Ni7Cd (Fm-3m) was studied in GAM, where its density of states within about 0.2 eV of the Fermi level equals 1.357 states/eV per atom, its spin polarisation near the Fermi level equals -76.38 % and its largest spin moment on one atom equals 0.704 μB.

Fe (Fm-3m) (+1.5% uniaxial strain along [111], other dimensions held) was studied in rMS-RPBEl (remark: doubtful), where its magnetic moment equals 2.49 μB/atom. Measurements on unstrained Fe (α, bcc, Im-3m) find a saturation moment per atom of 2.21 μB.

Within SevenNet-0 (machine-learned potential), cubic BaSi2 (+1.5% biaxial strain in the (001) plane) is found to have a lowest optical phonon at the zone centre (negative if imaginary) of 36.48 cm⁻¹.

wolframite-type GaTaO4 (+2% biaxial strain in the (010) plane) was studied in DFT-HSE06, where its volume equals 10.8 Å³/atom.

Within MACE-MPA-0 (machine-learned potential), Ba7ScBi2O2 (I4/mmm) (remark: without LO-TO splitting) is found to have a highest zone-center phonon of 186 cm-1.

stannite Cu2CdSiTe4 (I-42m) (+1.2% biaxial strain in the (110) plane) was studied in DFT-PBEsol (remark: doubtful: the gap is so narrow that the bands may be inverted), where its hole mass (harmonic mean over directions) equals 0.117 m_e.

Within DFT-PBEsol, BaSr2FeO5 (Immm) (spins ferromagnetic) (remark: doubtful: the k-mesh, or the interpolation on it, may be too coarse) is found to have a largest spin moment on one atom of 2.327 μB.

Within DFT-HSE06, V5Ru3 (P4/mmm) (+2.25% biaxial strain in the (001) plane) is found to have a density of states within about 0.2 eV of the Fermi level of 0.717 states/eV per atom, an energy relative to the unstrained cell of 21.98 meV/atom and a mean in-plane stress, positive in tension of 11.71 GPa.

Within DFT-r2SCAN, wurtz-stannite MgCu2SiS4 (+1% biaxial strain in the (001) plane) is found to have a hole mass (harmonic mean over directions) of 0.934 m_e.

Within DFT (LDA), HfRh (P4/mmm) is found to have a volume of 16.5 Å³/atom. In the lab, HfRh (Pm-3m) shows a volume of 16.80 Å³/atom (diffraction).

Within DFT-r2SCAN, NbIr2Co (P4/mmm) is found to have a formation energy of -0.45 eV/atom.

La2Fe17 (R-3m) (+2% biaxial strain in the (0001) plane, other dimensions held) was studied in DFT-PBEsol (remark: doubtful: the average over energy may be far from the value at the Fermi level itself, and can even change the other way), where its density of states within about 0.4 eV of the Fermi level equals 1.331 states/eV per atom.

CIN (Pmmn) was studied in rev-vdW-DF2, where its volume equals 26.0 Å³/atom.

Within DFT-PBEsol, In4NAs3 (Pmm2) is found to have a density of states within about 0.2 eV of the Fermi level of 0.052 states/eV per atom.

LaAu2AgGa2 (P-3m1) was studied in PET-OMat-S (machine-learned potential), where its volume equals 21.0 Å³/atom.

Within DFT-PBEsol, BaSnO3 (R-3) (at 15 GPa) is found to have a volume of 14.0 Å³/atom. Experiment gives BaSnO3 (Pm-3m) at ambient pressure a volume of 13.87 Å³/atom (diffraction).

brannerite-type ZnV2O6 (C2/m) (+1.5% biaxial strain in the (010) plane) was studied in DFT-r2SCAN, where its electron effective mass equals 1.72 m_e.

Within SevenNet-0 (machine-learned potential), Ta4TiFe (C2/m) is found to have a bulk modulus of 198 GPa.

Ba2IrO4 (I4/mmm) (+2% biaxial strain in the (001) plane, other dimensions held) was studied in DFT-HSE06, where its calculated band gap equals 0.00 eV. When Ba2IrO4 (I4/mmm) is measured, the band gap is 0.11 eV (film, 295 K, optical absorption edge).

Within HSE03, LiCu3ZrTe4 (P-43m) is found to have a calculated smallest direct gap of 2.494 eV and a median energy of the optical transitions of 4.865 eV.

Sc5Co4In (P4/mmm) was studied in DFT-r2SCAN, where its elastic constant C13 equals 60.15 GPa, its elastic constant C33 equals 147.8 GPa, its elastic constant C44 equals 61.27 GPa, its largest spin moment on one atom equals 1.284 μB, its orbital moment of the most magnetic element equals 0.044 μB and its Poisson's ratio (Hill average) equals 0.233.

lithium niobate-type MgTiO3 was studied in DFT-PBEsol, where its volume equals 10.2 Å³/atom. Measurements on MgTiO3 (R-3) find a volume of 10.25 Å³/atom (diffraction).

Ag2CdSiS2Se2 (C2) (-0.8% biaxial strain in the (001) plane) was studied in DFT-PBEsol, where its calculated smallest direct gap equals 0.707 eV.

Within mBEEF, CaRuPb2O6 (R-3) is found to have a magnetic moment of 0.20 μB/atom.